* InAlAsSb in Pmm2: AM05 V/N 29.0 A^3/atom
* Co6NbTa in P-6m2, under uniaxial strain of +2.4% in the [0001] direction: r2SCAN meta-GGA V/N 11.9 A^3/atom
* AsCaCdI in Pmm2, at 1 GPa: SevenNet-0+D3(BJ) (machine-learned potential) V/N 35.4 A^3/atom
* W2MoS6O3 in Cmmm, at 2 GPa: GGA-PBEsol V/N 22.1 A^3/atom
* AsB4N3 in Imm2: GFN1-xTB (tight binding) (remark: doubtful: it relaxed to a cell whose proportions differ from the given one's by over 8%) V/N 10.2 A^3/atom
* tetragonal perovskite O3RuSr in I4/mcm, -0.8% (001) biaxial strain: MACE-MPA-0 (machine-learned potential) V/N 12.5 A^3/atom; vs observed: unstrained O3RuSr (Pnma): volume 12.08 Å³/atom (diffraction)
* rock-salt AlAs in Fm-3m, -3% (001) biaxial strain: LAK V/N 17.6 A^3/atom; vs observed: unstrained AlAs (F-43m): volume 22.67 Å³/atom (diffraction)
* Mn2O8Se3 in C2/c: PBE+U V/N 16.7 A^3/atom
* KLaO6Ti2 in P4/mmm, -1.2% (001) biaxial strain: PET-OMat-S+D3(BJ) (machine-learned potential) V/N 11.8 A^3/atom
* RuSi2 in I4/mmm: PET-OMat-S (machine-learned potential) V/N 13.4 A^3/atom
* PbSi5 in P-1: DFT-LDA V/N 22.3 A^3/atom
* InN6Sc2Y3 in Cm, -2.25% (010) biaxial strain: GGA-PBEsol V/N 12.6 A^3/atom
* In2Ga2N3As in Cm: DFT-LDA V/N 15.6 A^3/atom
* LaLiO7Ta2 in I-4m2: r2SCAN meta-GGA V/N 13.5 A^3/atom
* C8PbSi7 in P3m1, under uniaxial strain of -3% in the [0001] direction: MACE-MPA-0 (machine-learned potential) V/N 11.3 A^3/atom
* As3Ga2In2Sb in Pm, +1% (001) biaxial strain: PET-MAD-S 1.6 (machine-learned potential) V/N 27.3 A^3/atom
* IrTh in Cmcm: r²SCAN+SOC V/N 23.4 A^3/atom
* TaW2 in Fmmm, -0.75% (001) biaxial strain: SevenNet-0 (machine-learned potential) V/N 16.8 A^3/atom
* Br3Cs2I3S in R3m: GGA-PBE V/N 41.2 A^3/atom
* CdHgSTe in P3m1, under uniaxial strain of -0.5% in the [0001] direction: GGA-PBE V/N 31.3 A^3/atom
* AlBiO6Sc2 in P-6m2: SevenNet-l3i5+D3(BJ) (machine-learned potential) V/N 12.9 A^3/atom
* LaCN2Cl in P21/m, +1.5% biaxial strain in the (001) plane: PET-OMAD-S (machine-learned potential) V/N 16.2 A^3/atom; vs observed: unstrained LaCN2Cl (P21/m): volume 15.92 Å³/atom (diffraction)
* MgSn3O4 in Cm: SevenNet-l3i5 (machine-learned potential) V/N 18.2 A^3/atom
* α-Hf: r2SCAN meta-GGA V/N 22.2 A^3/atom; vs observed: volume 22.38 Å³/atom (diffraction)
* Ba2HfO4 in I4/mmm, -1% uniaxial strain along [001]: PET-OMat-S (machine-learned potential) V/N 17.0 A^3/atom
* diamond-cubic Ge in Fd-3m: GFN1-xTB (tight binding) V/N 24.4 A^3/atom; vs observed: volume 22.64 Å³/atom (298 K, diffraction)
* Na5RbS6 in Amm2: AM05 V/N 25.2 A^3/atom
* RhCo in R-3m: DFT-LDA (remark: not the ground state) V/N 11.8 A^3/atom
* BIn2N3 in P63mc: GGA-PBEsol V/N 12.2 A^3/atom
* EuF7HfTl in Cmcm: PBE+U V/N 18.6 A^3/atom
* MoN2W in P3m1, -1% (0001) biaxial strain: GGA-PBE V/N 10.1 A^3/atom
* NiPt in Pm-3m: MACE-MPA-0 (machine-learned potential) V/N 13.5 A^3/atom